{"formula": "anatase HfO2", "xc": "PBE", "volume [Å³/atom]": 13.9, "experiment": "HfO2 (P21/c): volume 11.53 Å³/atom (diffraction)"}